optB88-vdW predicts that orthorhombic Bi2V3Sc3 (No. 38) (remark: doubtful) has an electronic density of states near the Fermi level (within about 0.2 eV) of 1.172 states/eV per atom.
DFT-PBE gives orthorhombic Pt2GeSi (No. 26) an electronic density of states near the Fermi level (within about 0.2 eV) of 0.227 states/eV per atom.
DFT (r2SCAN) gives rock-salt ZrS (No. 225) an electronic density of states near the Fermi level (within about 0.2 eV) of 0.677 states/eV per atom and an average electron speed at the Fermi level of 8.090 10⁵ m/s.
DFT-PBE gives orthorhombic In2B2N3P (No. 38) an electronic density of states near the Fermi level (within about 0.2 eV) of 0.391 states/eV per atom.
DFT-PBE predicts that orthorhombic Pd2CoTi3Ge3 (No. 38) (+1% [100] uniaxial strain, lateral dimensions fixed) has an electronic density of states near the Fermi level (within about 0.2 eV) of 0.794 states/eV per atom, a ΔE vs. the undeformed cell of 1.006 meV/atom and a uniaxial tensile stress (negative in compression) of 1.982 GPa.
DFT (r2SCAN) gives Ni2Lu Laves phase an electronic density of states near the Fermi level (within about 0.2 eV) of 0.616 states/eV per atom.
DFT (r2SCAN) gives trigonal W3TaN4 (No. 164) an electronic density of states near the Fermi level (within about 0.2 eV) of 0.279 states/eV per atom.
rev-vdW-DF2 predicts that orthorhombic Ru3MoTa2Si3 (No. 38) (constrained to the Zr2MoRu3Si3 lattice) (remark: doubtful: the average over energy may be far from the value at the Fermi level itself, and can even change the other way) has an electronic density of states near the Fermi level (within about 0.2 eV) of 0.759 states/eV per atom.
DFT-PBEsol predicts that monoclinic Ni2BaGeAs (No. 12) (+2% [010] uniaxial strain) has an electronic density of states near the Fermi level (within about 0.2 eV) of 0.646 states/eV per atom, a ΔE vs. the undeformed cell of 2.717 meV/atom and a uniaxial tensile stress (negative in compression) of 2.321 GPa.
DFT-PBE predicts that orthorhombic TiLi2TeO6 (No. 25) has an electronic density of states near the Fermi level (within about 0.2 eV) of 0.067 states/eV per atom.
DFT (r2SCAN) gives HfNb3Al2C2 (P3m1) an electronic density of states near the Fermi level (within about 0.2 eV) of 0.349 states/eV per atom.
GFN1-xTB (tight binding) gives cubic Si (No. 221) (at 2.5 GPa) an electronic density of states near the Fermi level (within about 0.2 eV) of 0.617 states/eV per atom and an average electron speed at the Fermi level of 8.184 10⁵ m/s.
AM05 predicts that tetragonal MnVP (No. 129) has an electronic density of states near the Fermi level (within about 0.2 eV) of 0.818 states/eV per atom, a spin polarisation of the electronic states near the Fermi level of -27.94 % and a maximum site-projected spin moment of 1.436 μB.
DFT-PBE predicts that cubic IrMo (No. 221) has an electronic density of states near the Fermi level (within about 0.2 eV) of 1.985 states/eV per atom, an average electron speed at the Fermi level of 3.912 10⁵ m/s and a total-energy difference E − E_P-3m1 of 206.3 meV/atom.
WC gives MnP-type NiSi (Pnma) an electronic density of states near the Fermi level (within about 0.2 eV) of 0.286 states/eV per atom.
DFT (r2SCAN) predicts that orthorhombic WHfO4 (No. 65) has an electronic density of states near the Fermi level (within about 0.2 eV) of 0.726 states/eV per atom.
rev-vdW-DF2 gives tetragonal Cu3ZnS4 (No. 99) (constrained to the CdCu3S4 lattice) an electronic density of states near the Fermi level (within about 0.2 eV) of 0.371 states/eV per atom.
DFT (r2SCAN) predicts that B2 MgTl (Pm-3m) (+1.5% biaxial strain in the (001) plane) has an electronic density of states near the Fermi level (within about 0.2 eV) of 0.353 states/eV per atom, an average electron speed at the Fermi level of 13.78 10⁵ m/s and a mean in-plane normal stress in the tension-positive convention of 0.765 GPa.
DFT-PBEsol gives monoclinic Pt4GeSi3 (No. 6) (ε_biax = -2.4% in the (100) plane) an electronic density of states near the Fermi level (within about 0.2 eV) of 0.253 states/eV per atom, a ΔE vs. the undeformed cell of 15.73 meV/atom and a mean in-plane normal stress in the tension-positive convention of -6.598 GPa.
DFT (LDA) predicts that hexagonal Hg6PAs (No. 187) has an electronic density of states near the Fermi level (within about 0.2 eV) of 0.468 states/eV per atom.
optB88-vdW gives Co3Au (Pm-3m) (+4.5% uniaxial strain along [111], other dimensions held) an electronic density of states near the Fermi level (within about 0.2 eV) of 1.094 states/eV per atom, an average electron speed at the Fermi level of 3.189 10⁵ m/s, a spin polarisation of the electronic states near the Fermi level of -74.34 % and a maximum site-projected spin moment of 1.686 μB.
DFT-PBEsol gives monoclinic ReWSe4 (No. 8) (ε_biax = +1.6% in the (100) plane) an electronic density of states near the Fermi level (within about 0.2 eV) of 0.424 states/eV per atom.
WC+SOC gives B1 LaSb (remark: doubtful) an electronic density of states near the Fermi level (within about 0.2 eV) of 0.153 states/eV per atom.
DFT (r2SCAN) predicts that TaCo2 (Fd-3m) has an electronic density of states near the Fermi level (within about 0.2 eV) of 0.811 states/eV per atom, a spin polarisation of the electronic states near the Fermi level of 17.47 % and a maximum site-projected spin moment of 1.438 μB.
DFT (r2SCAN) gives tetragonal PbRu2SrO6 (No. 123) (at 2 GPa) an electronic density of states near the Fermi level (within about 0.2 eV) of 0.980 states/eV per atom.
DFT-PBE gives tetragonal CoRuSi4 (No. 123) an electronic density of states near the Fermi level (within about 0.2 eV) of 0.443 states/eV per atom.
AM05 gives hexagonal Sc2CO (No. 187) an electronic density of states near the Fermi level (within about 0.2 eV) of 0.076 states/eV per atom.
WC predicts that orthorhombic CoCuAgPt (No. 47) has an electronic density of states near the Fermi level (within about 0.2 eV) of 1.303 states/eV per atom, an average electron speed at the Fermi level of 2.303 10⁵ m/s, a spin polarisation of the electronic states near the Fermi level of -74.91 % and a maximum site-projected spin moment of 1.920 μB.
rev-vdW-DF2 predicts that orthorhombic Pt3BaO6 (No. 65) has an electronic density of states near the Fermi level (within about 0.2 eV) of 0.304 states/eV per atom.
DFT-PBEsol predicts that orthorhombic FePt3 (No. 65) (ε_biax = +4.5% in the (001) plane, all other strains zero) has an electronic density of states near the Fermi level (within about 0.2 eV) of 1.107 states/eV per atom, a spin polarisation of the electronic states near the Fermi level of -37.25 %, a maximum site-projected spin moment of 3.204 μB, a ΔE vs. the undeformed cell of 93.74 meV/atom and a mean in-plane normal stress in the tension-positive convention of 20.64 GPa. When unstrained FePt3 (Cu3Au type, Pm-3m) is measured, the ordered moment is 3.3 μB (for Fe, 0 K, saturation moment).
DFT-PBE gives cubic Fe (No. 225) (remark: doubtful) an electronic density of states near the Fermi level (within about 0.2 eV) of 1.738 states/eV per atom, an average electron speed at the Fermi level of 3.571 10⁵ m/s, a Hill-averaged shear modulus G_H of 171.8 GPa, a VRH Young's modulus of 429.5 GPa, a c11 of 424.7 GPa and a c12 of 216.7 GPa. Experimentally, Fe (Im-3m) has a shear modulus of 81.2 GPa (polycrystal, 10 MHz pulse-echo). Experimentally, Fe (bcc, Im-3m) has a Young's modulus of 211 GPa.
DFT (r2SCAN) gives trigonal InAlAsBi (No. 156) (constrained to the InAlAsSb lattice) an electronic density of states near the Fermi level (within about 0.2 eV) of 0.077 states/eV per atom.